Computed values

Formula, Space group, Case, Functional, B0 [GPa], observed
A15 V3Ir, Pm-3n, -, PET-OMAD-S (machine-learned potential), 235, -
CdBeSSe, P3m1, -, PBEsol, 66, -
AlB2-type hafnium diboride, P6/mmm, -, r²SCAN, 257, "bulk modulus 210 GPa (298 K, derived from measured Young's and shear moduli; common value for TiB2, ZrB2 and HfB2)"
D022 niobium trialuminide, -, -, PBEsol, 133, -
B2 MgLa, -, -, r²SCAN, 34, -
ZnCu, R-3m, -, PET-OMAD-S (machine-learned potential), 123, "ZnCu (Pm-3m): bulk modulus 116.1 GPa (298 K, adiabatic, from single-crystal elastic constants, ultrasonic)"
rock-salt CaS, Fm-3m, -, PBEsol, 62, bulk modulus 64 GPa (high-pressure equation of state)
KYSe2, R-3m, -, PET-OMAD-S (machine-learned potential), 39, -
Li8SO3, Pm-3m, -, PBEsol, 67, -
ordered Ta0.25Nb0.75, Fm-3m, -, PBE, 176, -
HfTiWC2, R3m, -, MACE-MPA-0 (machine-learned potential), 230, -
GaAlPSb, Pmm2, -2.4% uniaxial strain along [010], PBEsol, 70, -